According to rSCAN, tetragonal ZnNaSb [No. 129] (+1.5% biaxial strain in the (001) plane) has a N(E) within ~0.2 eV of E<sub>F</sub> of 0.099 states/eV per atom.

At the r2SCAN+rVV10 level, monoclinic PtZrSi<sub>3</sub> [No. 10] (on the lattice of ZrNiSi3) shows a N(E) within ~0.2 eV of E<sub>F</sub> of 0.202 states/eV per atom.

According to PBEsol, monoclinic TlSeS [No. 14] has an orientationally averaged effective hole mass (harmonic average) of 0.437 m_e.

At the MS1 level, CoNi3Se2S2 [Cmm2] (remark: doubtful: it includes the strain energy of another functional's geometry) shows a formation energy from the elements of -0.23 eV per atom.

According to TPSS, tetragonal TiZr<sub>3</sub>Sr<sub>4</sub>O<sub>12</sub> [No. 123] (at 2 GPa) has an effective mass of electrons of 0.72 m_e.

According to PET-OMAD-S (machine-learned potential), Lu5BiTe4 [Immm] (remark: doubtful: it relaxed to a cell whose proportions differ from the given one's by over 8%) has a lowest optical phonon frequency at Γ (imaginary shown as negative) of -60.40 cm-1.

At the r2SCAN level, monoclinic Mn<sub>2</sub>CaRb<sub>2</sub>Te<sub>4</sub> [No. 12] shows a density of 4.351 g cm⁻³, a mean NN distance of 2.984 Å, an a-axis lattice constant of 17.06 Å, a b-axis lattice constant of 4.518 Å, a cell parameter along the c axis of 8.734 Å and a β (conventional cell) of 109.5 degrees.

At the PBEsol level, monoclinic AuCuSc<sub>3</sub> [No. 10] shows a formation energy from the elements of -0.34 eV per atom.

According to r2SCAN+D3(BJ), simple cubic P has a volume of 14.1 Å³ per atom. When P (Cmce) is measured, the volume is 19.03 Å³/atom (293 K, diffraction).

At the PET-OMAD-S (machine-learned potential) level, AuSbSe [C2/m] shows a lowest optical phonon frequency at Γ (imaginary shown as negative) of 48.85 cm-1.

According to HSE06, β-Ge<sub>3</sub>N<sub>4</sub> [No. 176] (+2.4% shear strain between [1-100] and [11-20]) has a calculated bandgap of 3.82 eV.

According to PBEsol, tetragonal InPd<sub>6</sub>Mn [No. 107] has an a-axis lattice constant of 3.935 Å, a cell parameter along the c axis of 15.51 Å, a density of 11.18 g cm⁻³ and a mean NN distance of 2.729 Å.

According to mBEEF, CsTaBr6 [C2/m] (remark: doubtful) has an effective mass of electrons of 1.71 m_e.

At the PBEsol level, VFeCoRh [Pmmm] shows a density of 9.624 g cm⁻³, a mean NN distance of 2.535 Å, an a-axis lattice constant of 3.577 Å, a b-axis lattice constant of 3.594 Å, a cell parameter along the c axis of 3.606 Å and a Rh-site bond length averaged over the 12 nearest neighbours of 2.540 Å.

At the PBEsol+DMFT level, tetragonal Ni<sub>4</sub>CoY<sub>2</sub>Si<sub>3</sub> [No. 115] (at 2 GPa) shows a largest local d moment surviving at long times in the paramagnet of 1.041 μB, a largest instantaneous d-shell moment m<sub>inst</sub> of 1.651 μB and a m*/m<sub>band</sub> of 2.063.

At the rVV10 level, triclinic C<sub>14</sub>H<sub>16</sub>Cl<sub>2</sub>N<sub>2</sub>O<sub>6</sub> [No. 2] shows a volume of 9.5 Å³ per atom. Experimentally, it has a volume of 9.91 Å³/atom (180 K, diffraction).

At the HSE06 level, HfTi4N5 [I4/mmm] (+1.5% uniaxial strain along [110]) shows a calculated bandgap of 0.00 eV.

At the r2SCAN level, monoclinic In<sub>8</sub>Rh<sub>4</sub>Co<sub>2</sub>SrBa [No. 10] shows a N(E) within ~0.4 eV of E<sub>F</sub> of 0.614 states/eV per atom.

According to mBEEF, orthorhombic Mg<sub>3</sub>BaO<sub>4</sub> [No. 65] has a formation energy from the elements of -2.52 eV per atom.

At the PBEsol level, tetragonal ZnSe [No. 136] (+1.5% biaxial strain in the (100) plane) shows a volume of 23.7 Å³ per atom. Experiment gives unstrained ZnSe (F-43m) a volume of 22.55 Å³/atom (diffraction).

According to rev-vdW-DF2, monoclinic ZrCu<sub>2</sub>Te<sub>3</sub> [No. 11] has a volume of 25.6 Å³ per atom.

At the PET-OMat-S (machine-learned potential) level, cubic ScB<sub>12</sub> [No. 225] shows a volume of 7.8 Å³ per atom. In experiments on ScB12 (Fm-3m), the volume is 7.80 Å³/atom (diffraction).

According to PBEsol, orthorhombic ZrSiO<sub>4</sub> [No. 65] (remark: without LO-TO splitting) has a highest Γ-point phonon frequency of 833 cm-1. When ZrSiO4 (zircon, tetragonal, I41/amd) is measured, the highest zone-centre phonon is 1008 cm⁻¹ (Raman spectroscopy).

According to r2SCAN, orthorhombic TaGeW<sub>2</sub>Si<sub>2</sub> [No. 38] (at 10 GPa) has a longest Ge bond length in the first coordination shell of 3.311 Å and a ΔV/V<sub>0</sub> of -4.367 %.

At the PBEsol level, WPt2Co [Cmcm] shows an a-axis lattice constant of 5.336 Å, a b-axis lattice constant of 9.469 Å, a cell parameter along the c axis of 4.385 Å, a density of 18.97 g cm⁻³, a mean NN distance of 2.630 Å and a shortest W nearest-neighbour distance of 2.629 Å.

At the HSE06 level, ramsdellite TiO2 [Pnma] (+1.2% uniaxial strain along [001]) shows a volume of 11.4 Å³ per atom. When unstrained TiO2 (Pnma) is measured, the volume is 11.43 Å³/atom (diffraction).

According to r2SCAN, MnPd3Ni4 [I4/mmm] has a second-order elastic constant C<sub>13</sub> of 150.8 GPa, a second-order elastic constant C<sub>33</sub> of 235.9 GPa, a second-order elastic constant C<sub>44</sub> of 113.3 GPa, a maximum local spin moment of 3.924 μB, an orbital moment of the most magnetic element of 0.009 μB and a Poisson's ratio from the Hill-averaged bulk and shear moduli of 0.307.

According to LDA, tetragonal InCs<sub>2</sub>H<sub>5</sub> [No. 123] (+2% uniaxial strain along [110]) has a calculated bandgap of 1.25 eV.

At the r2SCAN level, rhombohedral Fe<sub>9</sub>Hf<sub>2</sub>Sc [No. 166] (-3% uniaxial strain along [0001]) shows a magnetic moment per atom of 1.47 μ_B/atom.

According to HSE06, rhombohedral Sr<sub>2</sub>AsCl [No. 166] has a second-order elastic constant C<sub>13</sub> of 16.55 GPa, a second-order elastic constant C<sub>33</sub> of 39.45 GPa, a second-order elastic constant C<sub>44</sub> of 14.99 GPa, a Poisson's ratio from the Hill-averaged bulk and shear moduli of 0.254, a polycrystalline P-wave velocity of 3.734 km/s and a v<sub>t</sub> (polycrystal) of 2.144 km/s.

According to LDA, rhombohedral Cr<sub>2</sub>Ti<sub>2</sub>HfN<sub>5</sub> [No. 160] (+1.6% biaxial strain in the (0001) plane) has a N(E) within ~0.2 eV of E<sub>F</sub> of 0.431 states/eV per atom, a spin polarization around the Fermi energy of 12.05 % and a maximum local spin moment of 2.466 μB.

According to WC, monoclinic Zn<sub>2</sub>RbI<sub>5</sub> [No. 5] has an effective mass of electrons of 0.31 m_e.